compound  symmetry  method  remark  result  experiment
ZnFeCrO4  Imma  HSE06  -  computed E_gap 2.63 eV  -
TbS2  P21/c  mBJ  4f levels left out  computed mBJ band gap indirectness (E_dir − Eg) 0.72 eV  -
CaLaCrTiO6  Pc  r2SCAN  without LO-TO splitting  highest Γ-point phonon frequency 762 cm⁻¹  -
gamma-Ni2SiO4  -  r²SCAN+U  without LO-TO splitting  highest Γ-point phonon frequency 838 cm⁻¹  highest zone-centre phonon 849 cm⁻¹ (spinel, Raman)
Hf3LiS6  P-3m1  r²SCAN+rVV10  -  shear modulus μ 31 GPa; modulus of elasticity in tension 76 GPa  -
Nb3Te2  I4/mmm  r2SCAN  -  B0 50 GPa  -
(101) In2TeS4 surface  I4/m  r²SCAN+rVV10  -  surface energy per unit area 0.49 J/m^2  -
TiY2N3  P-3m1  r2SCAN  -  B0 201 GPa  -
half-Heusler RuTaSb  -  r2SCAN  -  r2SCAN-BTE κl ∥ a at room temperature 22.42 W m-1 K-1; κL along b at room temperature (r2SCAN, phonon BTE) 22.42 W m-1 K-1; κL,c(300 K) from DFT (r2SCAN) + phonon BTE 22.42 W m-1 K-1; MFP below which phonons contribute 50% of κ_lat at room temperature (r²SCAN, BTE) 55.4 nm; isotope-pure κph at room temperature, averaged over directions (BTE, r2SCAN) 22.75 W m-1 K-1; τ_4ph⁻¹/τ_tot⁻¹ for heat-carrying modes (r2SCAN-BTE, T = 300 K) 2.6 %  -
SnAg2Te2Se  Cmc2_1  r2SCAN  -  phonon thermal conductivity κph in the direction where it is highest, from the Boltzmann equation with r2SCAN at room temperature 0.69 W m-1 K-1  -
Zr2Ba3O7  I4/mmm  r2SCAN  -  r2SCAN-BTE κl ∥ a at room temperature 3.71 W m-1 K-1; κL along b at room temperature (r2SCAN, phonon BTE) 3.71 W m-1 K-1; κL,c(300 K) from DFT (r2SCAN) + phonon BTE 1.97 W m-1 K-1; MFP below which phonons contribute 50% of κ_lat at room temperature (r²SCAN, BTE) 3.9 nm; isotope-pure κph at room temperature, averaged over directions (BTE, r2SCAN) 3.14 W m-1 K-1; τ_4ph⁻¹/τ_tot⁻¹ for heat-carrying modes (r2SCAN-BTE, T = 300 K) 20.7 %  -
Suzuki phase MgLi6Br8  -  HSE06  -  computed Eg (direct) 5.97 eV; computed SOC-corrected band gap 5.78 eV; density 3.51 g/cm^3; energy relative to competing phases 21 meV per atom  -
GaZnAgPo3  Cm  r²SCAN+rVV10  -  B0 43 GPa  -
PbS2  R-3m  HSE06, with r²SCAN's spin-orbit correction  -  computed photodiode band gap 0.87 eV  -
Hf4TiN4  I4/m  r2SCAN  the magnetic order is undecided  largest site-resolved magnetic moment 0.17 Bohr magnetons; Js 0.04 T; absolute DOS spin polarization at EF 21 %; energy advantage of parallel spin alignment over the best alternative arrangement 0.0 meV per magnetic atom  -
CuNiV4O12  C2  HSE06, on the structure from r²SCAN+U  -  ε_inf 4.17  -